DFT results

| compound | space group | system | theory | remark | result | expt. |
|---|---|---|---|---|---|---|
| KAlF4 (potassium tetrafluoroaluminate) | Cmmm | - | PBEsol | - | lowest optical phonon at the zone centre (negative if imaginary) 48.28 cm⁻¹; mean electronic relative permittivity 1.916; long-wavelength refractive index (mean over directions) 1.384 | - |
| TaRuCoAl | P4mm | (001) biaxial strain, ε = -0.75% | PET-OMAD-S (machine-learned potential) | - | lowest optical phonon at the zone centre (negative if imaginary) 150.2 cm⁻¹ | - |
| TaSi | Cmmm | - | PET-MAD-S 1.6 (machine-learned potential) | - | lowest optical phonon at the zone centre (negative if imaginary) -135.4 cm⁻¹ | - |
| CuBiPCl | P3m1 | - | MACE-MPA-0+D3(BJ) (machine-learned potential) | doubtful: it relaxed to a cell whose proportions differ from the given one's by over 8% | lowest optical phonon at the zone centre (negative if imaginary) 43.51 cm⁻¹ | - |
| β-quartz silica | - | - | rigid-ion Morse (force field) | - | lowest optical phonon at the zone centre (negative if imaginary) -75.83 cm⁻¹ | - |
| InBPSb | Pmm2 | - | PBEsol | - | lowest optical phonon at the zone centre (negative if imaginary) 51.47 cm⁻¹ | - |
| Ti4TaC2N3 | R3m | - | PET-MAD-S 1.6 (machine-learned potential) | - | lowest optical phonon at the zone centre (negative if imaginary) 98.12 cm⁻¹ | - |
| ZnGeN2 (zinc germanium nitride) | P3m1 | (0001) biaxial strain, ε = +1.5% | PBEsol | - | lowest optical phonon at the zone centre (negative if imaginary) 119.7 cm⁻¹ | - |
| cubic SrTaO3 | - | - | rev-vdW-DF2 | - | lowest optical phonon at the zone centre (negative if imaginary) 103.6 cm⁻¹ | - |
| Ge2Si | Imm2 | P = 4 GPa | Tersoff (force field) | - | lowest optical phonon at the zone centre (negative if imaginary) 141.8 cm⁻¹ | - |
| YSi2NbO8 | I-4 | - | SevenNet-l3i5 (machine-learned potential) | - | lowest optical phonon at the zone centre (negative if imaginary) 157.4 cm⁻¹ | - |
| Na6CdBr8 | Fm-3m | - | PBEsol | - | lowest optical phonon at the zone centre (negative if imaginary) 50.32 cm⁻¹; mean electronic relative permittivity 3.059; long-wavelength refractive index (mean over directions) 1.749; birefringence (extraordinary less ordinary index) 0.000 | - |
| Al2SbAs | P-4m2 | - | RPBE | - | lowest optical phonon at the zone centre (negative if imaginary) 82.01 cm⁻¹ | - |
| WMo3C4 | Pmm2 | - | SevenNet-0 (machine-learned potential) | - | lowest optical phonon at the zone centre (negative if imaginary) 88.20 cm⁻¹ | - |
| rock-salt vanadium carbide | Fm-3m | (001) biaxial strain, ε = +0.8% | GFN1-xTB (tight binding) | - | lowest optical phonon at the zone centre (negative if imaginary) 409.8 cm⁻¹ | - |
| GeO2 (germanium dioxide) | P6222 | with the lattice vectors of TiO2 | r²SCAN+D3(BJ) | - | lowest optical phonon at the zone centre (negative if imaginary) 101.0 cm⁻¹; mean electronic relative permittivity 2.808; long-wavelength refractive index (mean over directions) 1.676; birefringence (extraordinary less ordinary index) 0.018 | unstrained GeO2 (P42/mnm): electronic permittivity 4.4 (along c); unstrained GeO2 (amorphous): refractive index 1.616 (at 589 nm); unstrained GeO2 (hexagonal, P3121): size of the birefringence 0.04 |
| BaCdAsF | P4/nmm | +3% strain applied along the [001] axis | PBEsol | - | lowest optical phonon at the zone centre (negative if imaginary) 55.52 cm⁻¹ | - |
| TaNbN2 | P321 | - | SevenNet-l3i5 (machine-learned potential) | - | lowest optical phonon at the zone centre (negative if imaginary) 118.4 cm⁻¹ | - |
| CuAlTe2 (copper aluminum ditelluride) | P3m1 | under biaxial strain of -3% in the (0001) plane, other dimensions fixed | PBEsol | - | lowest optical phonon at the zone centre (negative if imaginary) 27.18 cm⁻¹ | - |
| Cu4Sc3GaO8 | P-3m1 | - | MACE-MPA-0 (machine-learned potential) | - | lowest optical phonon at the zone centre (negative if imaginary) 30.14 cm⁻¹ | - |
| GaSe (gallium selenide) | - | sheet | LDA | - | lowest optical phonon at the zone centre (negative if imaginary) 54.43 cm⁻¹ | - |
| PbZr3O4F6 | Fm-3m | - | PBEsol | - | lowest optical phonon at the zone centre (negative if imaginary) 54.95 cm⁻¹ | - |
| CoCu | P4/nmm | - | EAM (force field) | - | lowest optical phonon at the zone centre (negative if imaginary) 128.4 cm⁻¹ | - |
| InAlS3 | P63/mmc | - | PET-OMAD-S (machine-learned potential) | - | lowest optical phonon at the zone centre (negative if imaginary) -36.59 cm⁻¹ | - |